First-principles data

SnMoS4 [P3m1, trigonal] was studied in rSCAN, where its D(E) averaged from about 0.2 eV below to about 0.2 eV above E_F equals 0.232 states/eV per atom.
BAlSb2 [R3m, rhombohedral] was studied in LDA, where its elastic stiffness c44 equals 39.83 GPa, its polycrystalline Poisson's ratio ν (Hill average) equals 0.237, its theoretical Vickers hardness (H_v, empirical model) equals 6.783 GPa, its longitudinal sound velocity v_l (polycrystalline) equals 5.042 km/s, its polycrystalline shear wave velocity equals 2.959 km/s and its Debye temperature derived from elastic moduli equals 344.6 K.
Within r²SCAN, ZrTiO4 [I-4m2] (-1.6% biaxial strain in the (001) plane) is found to have a computed lowest direct bandgap of 3.012 eV. Experimentally, unstrained ZrTiO4 (alloy, Pbcn) has a band gap of 3.65 eV (diffuse reflectance at room temperature).
Within PBE+D3(BJ), Li2FCl [P4/mmm, tetragonal] is found to have an electron effective mass of 0.61 m_0.
zirconium nitride [P63/mmc, hexagonal] was studied in PW91 (remark: without LO-TO splitting), where its highest-frequency Γ mode without LO–TO splitting equals 623 cm^-1.
Sc4AlGaN6 [C2/m, monoclinic] was studied in PBE, where its polycrystalline shear wave velocity equals 5.190 km/s and its Debye temperature derived from elastic moduli equals 778.5 K.
Within r²SCAN, PbNi3Ti4O12 [Im-3, cubic] is found to have a net magnetic moment μ of 0.30 μB per atom.
WCuAl10 [R-3] was studied in PET-OMat-S (machine-learned potential), where its volume per atom equals 15.7 A^3/atom.